{"formula": "CoAuGeSi", "sg": "Pmn2_1, no. 31", "xc": "GGA-PBE", "mean density of states in a window of roughly ±0.2 eV centred on EF [states/eV per atom]": 0.379}
{"formula": "CoAg2Al3", "sg": "P3m1, no. 156", "case": "Ge-on-Al substitution (site 3 of 3), sublattice concentration 1/12", "xc": "GGA-PBE", "unit-cell edge length a [Å]": 2.893, "unit-cell edge length c [Å]": 12.83, "average of the 3 shortest interatomic distances from the doping site [Å]": 2.408, "relative variation of the volume per atom [%]": 0.397}
{"formula": "MgCoF4(010) surface", "sg": "Cmmm, no. 65", "case": "6.6 Å thick film", "xc": "PBE+U", "valence band maximum below the vacuum level [eV]": 7.3}
{"formula": "Cd2ZnS2Te", "sg": "P1, no. 1", "xc": "PET-MAD-S 1.6 (machine-learned potential)", "V/N [Å³/atom]": 26}
{"formula": "TiO2 (titania)", "sg": "P6_222, no. 180", "case": "Yb-on-Ti substitution, sublattice concentration 1/9", "xc": "GGA-PBEsol", "unit-cell edge length a [Å]": 5.775, "unit-cell edge length c [Å]": 6.340, "average of the 4 shortest interatomic distances from the doping site [Å]": 2.057, "relative variation of the volume per atom [%]": 4.223}
{"formula": "Ge3N4 (germanium(IV) nitride)", "sg": "P31c, no. 159", "case": "neutral missing N atom (site 3 of 4), 28-atom supercell, Ge-rich conditions", "xc": "DFT-LDA", "remark": "doubtful: it includes the strain energy of another functional's geometry", "formation energy [eV]": 2.7}
{"formula": "ReSSe", "sg": "R3m, no. 160", "case": "2D slab, 3-layer stack", "xc": "PBE+D3(BJ)", "theoretical band gap Eg [eV]": 0.0, "lab value": "bulk ReSSe (alloy, P-1): optical gap 1.39 eV (exciton peak in optical absorption)"}
{"formula": "LiSr2Ge3(010) surface", "sg": "Pnnm, no. 58", "case": "17.6 Å thick film", "xc": "r²SCAN", "mean density of states in a window of roughly ±0.2 eV centred on EF [states/eV per atom]": 0.178}
{"formula": "bcc gold", "case": "neutral H at an interstitial site, 32-site supercell", "xc": "PBE+D3(BJ)", "mean density of states in a window of roughly ±0.4 eV centred on EF [states/eV per atom]": 0.282}
{"formula": "fcc tin", "xc": "GGA-PBEsol", "V/N [Å³/atom]": 27, "lab value": "Sn (I41/amd): volume 27.05 Å³/atom (diffraction)"}
{"formula": "zincblende Si0.5Sn0.5", "xc": "GGA-PBE", "compression modulus [GPa]": 55}
{"formula": "zincblende Si0.5Ge0.5", "xc": "GGA-PBEsol", "arithmetic mean of the Voigt and Reuss shear moduli [GPa]": 56.29, "Young's modulus (Voigt–Reuss–Hill average) [GPa]": 137.3, "Poisson's ratio from the Hill-averaged bulk and shear moduli": 0.220, "polycrystalline P-wave velocity [km s⁻¹]": 6.339, "transverse acoustic velocity vT in polycrystalline form [km s⁻¹]": 3.800, "θD from elastic constants [K]": 450.5}
{"formula": "GaAlAsSb", "sg": "P3m1", "case": "O substituting for As (next to 4 Al), 12.5% O", "xc": "DFT-LDA", "remark": "doubtful", "total spin moment ms of the cell [μ_B]": 0.311, "maximum local spin moment [μ_B]": 0.055}
{"formula": "TaW2(10-10) surface", "sg": "P-3m1, no. 164", "case": "11.8 Å thick film", "xc": "revPBE", "mean density of states in a window of roughly ±0.2 eV centred on EF [states/eV per atom]": 0.670}
{"formula": "ordered Sn0.5Ge0.5C", "sg": "Cm, no. 8", "xc": "PET-OMAD-S+D3(BJ) (machine-learned potential)", "V/N [Å³/atom]": 14}
{"formula": "TaNbAsP(010) surface", "sg": "Imm2, no. 44", "case": "6.8 Å thick film", "xc": "GGA-PBEsol", "mean density of states in a window of roughly ±0.2 eV centred on EF [states/eV per atom]": 0.595}
{"formula": "LiLu4AlSe8", "sg": "F-43m, no. 216", "case": "neutral Cu at an interstitial site, 28-site supercell", "xc": "GGA-PBEsol", "greatest distance moved by any host atom [Å]": 0.186}
{"formula": "BiS2", "sg": "C2/m", "case": "(001) surface, 22.0 Å film", "xc": "GGA-PBEsol", "electron affinity (EA) [eV]": 3.9}
{"formula": "Bi2InSbTe6", "sg": "Cm, no. 8", "xc": "r²SCAN+D3(BJ)", "V/N [Å³/atom]": 34}
{"formula": "ZrS2 (zirconium(IV) sulfide)", "case": "2D slab", "xc": "DFT-LDA", "valence band maximum below the vacuum level [eV]": 6.6}
{"formula": "NbW4", "sg": "R-3m, no. 166", "xc": "PW91", "mean density of states in a window of roughly ±0.2 eV centred on EF [states/eV per atom]": 0.413}
{"formula": "ordered In0.2Ga0.8As(11-20) surface", "sg": "R3m, no. 160", "case": "4.1 Å thick film", "xc": "GGA-PBE", "surface formation energy [J m-2]": 0.4}
{"formula": "chalcopyrite copper indium sulfide(110) surface", "case": "9.9 Å thick film", "xc": "GGA-PBE", "valence band maximum below the vacuum level [eV]": 5.1, "lab value": "CuInS2 (I-42d): ionisation energy 5.05 eV"}
{"formula": "FePtSi2(001) surface", "sg": "P2_1, no. 4", "case": "4.7 Å thick film", "xc": "GGA-PBE", "remark": "doubtful: the gap is so narrow that the bands may be crossed or inverted", "theoretical Eg^dir [eV]": 0.273}
{"formula": "AlRhTa2O8", "sg": "Imm2, no. 44", "xc": "GGA-PBEsol", "transverse acoustic velocity vT in polycrystalline form [km s⁻¹]": 3.614, "θD from elastic constants [K]": 546.0}
{"formula": "ordered PtSi0.75Ge0.25", "sg": "Pm, no. 6", "xc": "GGA-PBEsol", "formation energy per atom [eV per atom]": -0.7}
{"formula": "YScAlN3", "sg": "P3m1, no. 156", "xc": "DFT-LDA", "remark": "doubtful: it includes the strain energy of another functional's geometry", "formation energy per atom [eV per atom]": -1.9}
{"formula": "Sc2InAlN4", "sg": "C2/m, no. 12", "case": "Ga-on-Al substitution, sublattice concentration 1/4", "xc": "GGA-PBE", "unit-cell edge length a [Å]": 10.37, "unit cell dimension b [Å]": 3.189, "unit-cell edge length c [Å]": 5.542, "average of the 6 shortest interatomic distances from the doping site [Å]": 2.216, "relative variation of the volume per atom [%]": 0.730}
{"formula": "NbS2Cl2", "sg": "C2/m, no. 12", "case": "neutral antisite S on the Cl sublattice, 30-site supercell", "xc": "PBE+D3(BJ)", "average displacement of first-nearest-neighbor atoms away from the defect site [Å]": -0.072, "greatest distance moved by any host atom [Å]": 0.146}
{"formula": "Ga13C2", "sg": "R-3m, no. 166", "case": "neutral missing C atom, 30-site supercell", "xc": "MS2", "mean density of states in a window of roughly ±0.4 eV centred on EF [states/eV per atom]": 0.279}
{"formula": "Ru3Sb(111) surface", "sg": "Pm-3m, no. 221", "case": "6.8 Å thick film", "xc": "RPBE", "WF [eV]": 4.1}
{"formula": "Cd5ZnS2Se4", "sg": "P3m1, no. 156", "case": "neutral antisite Se on the S sublattice (site 2 of 2), 36-site supercell", "xc": "r²SCAN", "average displacement of first-nearest-neighbor atoms away from the defect site [Å]": 0.085, "greatest distance moved by any host atom [Å]": 0.089}